PBE+D3(BJ) predicts that GeSe6Sn2 (space group P-31m, trigonal) has a unit-cell parameter a of 6.519 Å, a c of 6.017 Å, a volumetric mass density of 5.877 g/cc, a mean NN distance of 2.626 Å and an average layer-to-layer distance of 6.017 Å.

RPBE+D3 predicts that the (10-10) surface of AgCl (space group P63mc) (3.6 Å film) has an IP of 5.3 eV. When AgCl (Fm-3m) is measured, the ionisation energy is 7.55 eV (UPS).

PET-MAD-S 1.6 (machine-learned potential) predicts that the point defect As_Ge (site 3 of 3) in GeSi3 (space group P3, trigonal) (1/9 substitution) has a substitution energy of 0.1 eV.

DFT-PBE predicts that HfO8Si2Zr (space group I-4m2, tetragonal) has an atomic volume of 11 Å³/atom.

DFT-PBEsol predicts that Bi4O4SeTe (space group Cmmm, orthorhombic) has an average distance from Te to its 20 nearest neighbors of 3.588 Å.

DFT-PBE gives PdCuSi2Ge2 (space group R3m) (remark: doubtful: the cell and its end members may not have kept one structure) an enthalpy of mixing ΔH_mix from the R-3m end members PdCuSi4 and PdCuGe4 of 26.03 meV atom⁻¹.

DFT (LDA) gives M'-O4TaY (010) (space group P2/c, monoclinic) (slab thickness = 10.8 Å) a calculated bandgap of 4.0 eV. Measurements on O4TaY (P2/c) find an optical gap of 5.1 eV (at an unstated temperature, from absorption and luminescence, on a powder).

r²SCAN+rVV10 predicts that Cu3Pt (010) (space group C2/m, monoclinic) (slab thickness = 6.8 Å) (remark: doubtful: it includes the strain energy of another functional's geometry) has a surface energy γ of 2.2 J m⁻².

vdW-DF-cx predicts that the (11-20) surface of SrSi2 (space group P-3m1) (4.0 Å film) has an electron work function of 3.5 eV.

DFT (LDA) predicts that wurtzite InP (10-10) (slab thickness = 14.6 Å) has a surface energy γ of 0.7 J m⁻². When InP (F-43m) is measured, the surface energy is 0.86 J/m² ((110) face, fracture surface energy).

DFT (LDA) predicts that the neutral point defect Rh_Te in RhTe2 (space group Pa-3, cubic) (supercell of 24 atoms, under tellurium-rich conditions) (remark: doubtful: it includes the strain energy of another functional's geometry) has an E_f of 3.6 eV.

DFT-r2SCAN gives ScTaO4 (space group Cmc21) (remark: doubtful: it includes the strain energy of another functional's geometry) a formation energy of -3.4 eV atom⁻¹.